Computed values

PBEsol run on karrooite (MgTi2O5) (space group Cmcm), (001) surface, 10.0 Å film finished: E_vac − E_VBM = 6.12 eV
PBE run on HfZr3O8 (space group I-42m) finished: theoretical largest spacing between adjacent energy levels near the Fermi level = 4.265 eV, theoretical HOMO-LUMO gap = 4.265 eV
WC run on NbTaN (space group P31m), neutral point defect V(N) (site 2 of 2), 27-atom supercell, referenced to the pure elements (remark: doubtful: it includes the strain energy of another functional's geometry) finished: ΔEf = 4.38 eV
PBE run on B2 TiRu, (1 1 0) surface, 12.9 Å thick finished: work function Φ = 4.46 eV
LAK run on CoTiSi (space group P-62m) finished: density of states within about 0.4 eV of the Fermi energy = 0.622 states/eV per atom
HSE06 run on ordered Mo0.25W0.75S2, two-dimensional crystal finished: theoretical electronic band gap = 2.38 eV
revTPSS run on AlGaInAs3 (space group P3m1), (11-20) surface, 8.2 Å thick finished: E_vac − E_VBM = 5.13 eV
r2SCAN run on tetragonal silicon(IV) sulfide (space group I-42d), (1 1 0) surface, 17.1 Å thick finished: E_surf = 0.67 J m⁻²
PBEsol run on orthorhombic molybdenum hemicarbide, (0 0 1) surface, 7.8 Å thick finished: density of states within about 0.2 eV of the Fermi energy = 0.766 states/eV per atom
PBE run on AgYCaGe (space group C2/m), (1 0 0) surface, 5.5 Å thick (remark: doubtful: the k-mesh, or the interpolation on it, may be too coarse) finished: work function Φ = 2.87 eV
PBE+D3(BJ) run on 3C-carborundum (space group F-43m), point defect N(C), on 1 of 27 sublattice sites finished: theoretical largest spacing between adjacent energy levels near the Fermi level = 1.319 eV, theoretical HOMO-LUMO gap = 0.000 eV; vs measured: undoped SiC (3C, F-43m): band gap = 2.2 eV (bulk)
rev-vdW-DF2 run on PtW (space group Pmma) finished: density of states within about 0.2 eV of the Fermi energy = 0.652 states/eV per atom, Fermi velocity averaged over the Fermi surface = 3.959 10⁵ m/s
HSE03 run on delafossite copper indium oxide, neutral point defect In(Cu), supercell size: 28 atoms finished: theoretical largest spacing between adjacent energy levels near the Fermi level = 0.765 eV, theoretical HOMO-LUMO gap = 0.765 eV
r2SCAN+rVV10 run on cinnabar cadmium(II) telluride, point defect Mn(Cd), with 16.7% manganese finished: total spin moment per cell = 5 μB, largest local spin magnetic moment μ_spin = 4.409 μB
PBE run on 4H-gold finished: atomic volume = 18.2 Å³ per atom; vs measured: Au (Fm-3m): volume = 16.96 Å³/atom (diffraction)
rev-vdW-DF2 run on barium hafnium sulfide (BaHfS3) (space group Pm-3m), neutral point defect Hf(Ba), 40-atom supercell, referenced to the pure elements (remark: doubtful: it includes the strain energy of another functional's geometry) finished: ΔEf = 7.27 eV
HSE06@PBE run on PdP2 (space group C2/c) finished: theoretical electronic band gap = 0.93 eV; vs measured: band gap = 0.65 eV
PBEsol run on Cd5S2SeTe2 (space group R3m), (11-20) surface, 8.7 Å thick finished: electron affinity = 4.18 eV
r2SCAN run on ordered PbSe0.5S0.5, two-dimensional crystal finished: E_vac − E_VBM = 4.62 eV
r2SCAN run on ordered Nb3Al0.5Ga0.5 (space group Pm-3), point defect Pb(Ga), on 1 of 4 sublattice sites finished: substitution energy = 1.12 eV
PET-OMAD-S (machine-learned potential) run on Sn4KCsCl10 (space group I422) finished: atomic volume = 28.0 Å³ per atom
HSE06@PBE run on wurtzite gallium monophosphide, (11-20) surface, 9.7 Å thick finished: E_vac − E_VBM = 5.91 eV; vs measured: GaP (F-43m): ionisation energy = 6 eV (approximate)
PBE+D3 run on anticotunnite sodium monosulfide, neutral point defect V(Na) (4-fold site), supercell of 24 atoms, under sulfur-rich conditions (remark: doubtful: it includes the strain energy of another functional's geometry) finished: ΔEf = 0.97 eV
r2SCAN run on MnP-type platinum monosilicide, neutral point defect Si(Pt), supercell of 32 atoms, under platinum-rich conditions (remark: doubtful: it includes the strain energy of another functional's geometry) finished: ΔEf = 4.87 eV